Calculated properties

DFT (PBE) predicts that the (001) surface of epsilon-iron monosilicide (11.2 Å slab) (remark: doubtful) has a surface formation energy of 2.35 J/m2.
optB88-vdW predicts that ordered PtS0.2Se1.4Te0.4 (space group Cm, No. 8) (remark: doubtful: it includes the strain energy of another functional's geometry) has an enthalpy of formation of -0.33 eV per atom.
PBE0@PBE predicts that CaBaHf2O6 (space group Amm2) has a computed bandgap energy of 6.27 eV.
WC gives the (100) surface of Co-Cu compound CoCu4 (space group C2/m, No. 12) (3.7 Å slab) a magnetization M of 0.36 Bohr magnetons per atom.
optB88-vdW predicts that a two-dimensional structure of 2H-tungsten disulfide (thickness 1 layer) has a computed E_g^dir of 1.828 eV. Measurements on WS2 (P63/mmc) find a smallest direct gap of 1.97 eV (roughly, as the A exciton's energy, at an unstated temperature, by spectroscopic ellipsometry, on exfoliated multilayer flakes).
DFT (r2SCAN) gives Ti3Nb2C2N3 (space group Imm2, No. 44) a length of lattice vector a of 3.071 Å, a b lattice parameter of 4.341 Å, a cell length c of 15.42 Å, a ρ of 6.388 g cm⁻³, an average nearest-neighbor distance of 2.154 Å and a mean Ti–neighbor distance (6 nearest neighbors) of 2.168 Å.
DFT (PBE) predicts that the (100) surface of TiBrCl (space group P4/nmm, No. 129) (4.6 Å slab) has an average nearest-neighbor distance of 2.573 Å, an extent of the slab's atomic coordinates along the surface normal of 2.816 Å and a separation of the closest pair of atoms of 2.527 Å.
DFT (PBE) predicts that the (100) surface of NbMo (space group Cmmm) (6.5 Å film) has an average nearest-neighbor distance of 2.647 Å, an extent of the slab's atomic coordinates along the surface normal of 4.754 Å and a separation of the closest pair of atoms of 2.625 Å.